We ran HSEsol on a sheet of Ga2Sb2S3Te3 (on the lattice of Sc2Sb2S3Te3) and found that its computed minimum vertical band gap is 0.796 eV. We ran AM05 on Mg₃PAs (space group #67) and found that its formation energy is -0.38 eV/atom. We ran r²SCAN on double perovskite TiCa₂SiO₆ ((001) in-plane biaxial strain of +3%) and found that its density ρ is 3.951 g/cm³, its ⟨d_NN⟩ is 1.971 Å, its shortest O–neighbor distance in the first coordination shell is 1.737 Å, its largest O–ligand distance in the first coordination shell is 1.987 Å and its (001) out-of-plane strain is -1.920 %. We ran GGA-PBEsol on AlGaCu₂O₄ (space group #12) and found that its atomic volume is 10.4 Å^3/atom. We ran GGA-PBE on α-tantalum metal and found that its atomic volume is 18.3 Å^3/atom. As measured, it has a volume of 18.01 Å³/atom (diffraction). When Li₃TlSe₂ (space group #67) is calculated with rSCAN, the computed minimum vertical band gap is 0.334 eV. We ran GGA-PBEsol on hexagonal gallium(III) phosphide (uniaxial [11̄00] strain of +1.5%, laterally clamped) and found that its lowest Γ-point phonon frequency excluding acoustic modes (imaginary reported as negative) is 74.17 cm-1. We ran HSE06@PBE on ZnMgF₄ (space group #65) (+1.6% strain applied along the [010] axis) and found that its computed band gap E_g is 7.68 eV. We ran LDA+U on MoWV₂S₈ (space group #187) and found that its electronic density of states near the Fermi level (within about 0.4 eV) is 0.124 states/eV per atom, its spin polarization ratio near the Fermi energy is 9.75 % and its largest on-site spin moment is 1.135 μB. When Sn₂GeSi₅ (space group #8) (+2% strain applied along the [100] axis) is calculated with PW91, the E_strain is 3.028 meV/atom and the stress along the uniaxial loading direction (positive for tension) is 1.967 GPa. When CoFe₆Mn (space group #123) is calculated with GGA-PBEsol (remark: doubtful: it includes the strain energy of another functional's geometry), the formation energy is 0.04 eV/atom. We ran rSCAN on VZrSiGe (space group #25) ((001) in-plane biaxial strain of -1.2%) and found that its electronic density of states near the Fermi level (within about 0.2 eV) is 0.803 states/eV per atom. We ran r²SCAN+rVV10 on yttrium hexaboride (YB₆) (space group #221) and found that its computed band gap E_g is 0.00 eV. We ran GGA-PBEsol on FeSrCO₂ (space group #123) (-1.5% strain applied along the [001] axis) and found that its length of lattice vector a is 3.999 Å, its cell length c is 3.562 Å, its density ρ is 5.465 g/cm³, its ⟨d_NN⟩ is 2.048 Å, its shortest O–neighbor distance in the first coordination shell is 2.000 Å and its largest O–ligand distance in the first coordination shell is 2.000 Å. When GaInPAs (space group #25) (uniaxial [010] strain of +2.4%, laterally clamped) is calculated with GGA-PBE, the computed band gap E_g is 0.00 eV. We ran PET-OMat-S (machine-learned potential) on Al₂InNAs₂ (space group #119) and found that its incompressibility is 80 GPa.